intermetallic SrMnBi2 in I-4m2, #119 by PBEsol+DMFT => calculated electronic band gap 0.00 eV
intermetallic Ta4Ir5Bi5 in I-4, #82 by MACE-MPA-0+D3(BJ) (machine-learned potential) => Voigt–Reuss–Hill shear modulus 14.70 GPa, Young's modulus E in the Hill approximation 42.26 GPa, c11 127.0 GPa, c12 106.4 GPa, c13 105.0 GPa, c33 133.3 GPa
intermetallic Sc5Ag4Al in P4/mmm, #123 by DFT-PBEsol => formation energy from the elements -0.33 eV/atom
CdO in Pm-3m, at 6 GPa by DFT-PBEsol => DOS near E_F (about ±0.2 eV) 0.270 states/eV per atom, avg. Fermi velocity v_F 1.604 10⁵ m/s
Sr4NbSb3O14 in Cm, +1% biaxial strain in the (001) plane by DFT-PBEsol => calculated electronic band gap 0.70 eV
SnCd4SSe4 in R3m by MGGAC (remark: doubtful: so small a gap may close between the k-points) => calculated electronic band gap 0.07 eV
rubidium silver carbide RbAgC2 in P4_2/mmc, #131 by DFT (LDA) => calculated minimum direct band gap 2.250 eV
N2OScTa in Fmmm, #69 by DFT-HSE06 => calculated minimum direct band gap 1.857 eV, m_h* (harmonic average over directions) 0.401 m_0
strontium titanium iron oxide Sr3TiFe2O9 in P4/mmm, #123 by DFT-r2SCAN => V/N 11.5 Å^3/atom
intermetallic FeNi5 in Pmmm, #47, applied [001]–[010] shear of +3.38% by WC => DOS near E_F (about ±0.2 eV) 1.130 states/eV per atom, spin polarisation near the Fermi level -68.92 %, highest spin magnetic moment among all atomic sites 2.639 Bohr magnetons
yttrium copper oxide Y2CuO4 in I4/mmm, #139, keeping the Ce2CuO4 lattice by DFT-PBEsol => bulk modulus B 117 GPa
Ag3AuHg2O8 in P-1, +2% uniaxial strain along [100] by DFT-r2SCAN (remark: doubtful) => m_h* (harmonic average over directions) 3.914 m_0
In3Ga2As3Sb2 in Imm2, -1.5% uniaxial strain along [010] by DFT-PBEsol => V/N 28.2 Å^3/atom
Pt4Co4Ga in I4/mmm by AM05 => DOS near E_F (about ±0.2 eV) 0.942 states/eV per atom, spin polarisation near the Fermi level -63.43 %, highest spin magnetic moment among all atomic sites 1.735 Bohr magnetons
zirconium niobium phosphide ZrNbP2 in P-6m2, #187, 5 GPa by OFR2 => V/N 16.6 Å^3/atom
Lu3AlTe6 in R-3 by MACE-MPA-0 (machine-learned potential) => V/N 31.9 Å^3/atom
Mg2SnZnO4 in P2/m, at 16 GPa by DFT-r2SCAN => strong-absorption onset (α = 10 μm⁻¹) 1.357 eV, reflectivity R(λ = 589 nm) 16.93 %, optical constant n at 589 nm 2.151, Im(ñ) at 589 nm 0.655, optical constant n at 193 nm 1.933, Im(ñ) at 193 nm 0.922
intermetallic Sn2CdBi2 in I4/mmm, #139 by DFT-r2SCAN => density ρ 8.428 g/cm3, mean nearest-neighbour distance 3.118 Å, cell length a 4.158 Å, c lattice constant 17.50 Å, average distance from the Cd site to its 8 nearest neighbors 3.343 Å
rock salt tantalum carbide by TPSS => V/N 11.2 Å^3/atom [measured: volume 11.04 Å³/atom (diffraction)]
rhodium manganese nickel selenide RhMnNi2Se8 in C2/m, #12, 2 GPa by r2SCAN+rVV10 (remark: not the ground state) => V/N 18.5 Å^3/atom
BeC2HgN4 in C222, #21 by PET-MAD-S 1.6 (machine-learned potential) => formation energy from the elements -0.11 eV/atom
HfZrTi2Se8, sheet, +1% uniaxial strain in its plane, at right angles to a shortest lattice vector by DFT-HSE06 => calculated minimum direct band gap 0.645 eV, strain energy 0.774 meV per atom, uniaxial stress (tension positive) 0.708 N/m
C2H6Zn in P2_1/c, #14, keeping the C2H6Cd lattice by HSE06+D3 => electron band mass 0.64 m_0
titanium niobium nitride TiNbN2 in P4/mmm, #123, +1.6% isotropic strain within the (001) plane by DFT-r2SCAN => ε_zz (z normal to the (001) plane) -0.618 %
AuOTeY in Cmme, #67, keeping the YAuOSe lattice by mBJ => calculated minimum direct band gap 0.737 eV
Sr2Cu2O5 in Pbam, -1% uniaxial strain along [001] by PET-OMAD-S (machine-learned potential) => V/N 12.1 Å^3/atom
intermetallic Ru2In3Pb in Pmmm, #47 by HSE03+SOC => DOS near E_F (about ±0.4 eV) 0.466 states/eV per atom
Bi2ClS3ScSe in Cm, #8, +1.5% isotropic strain within the (001) plane by DFT-HSE06 => V/N 25.9 Å^3/atom
strontium silver zinc phosphide Sr3Ag2Zn2P4 in P-3m1, #164, -2.4% isotropic strain within the (10-10) plane by DFT-r2SCAN => V/N 21.5 Å^3/atom
ScGaO3 in R-3 by SCAN => calculated electronic band gap 4.83 eV
intermetallic Ni5Al6 in Immm, #71, +1% isotropic strain within the (001) plane by DFT-PBEsol => DOS near E_F (about ±0.4 eV) 0.403 states/eV per atom, strain energy 2.385 meV per atom, ⟨σ_∥⟩ (tension positive) 3.023 GPa
ordered Cd0.5Hg0.25Zn0.25Te in Cm, #8 by DFT-PBEsol => V/N 32.6 Å^3/atom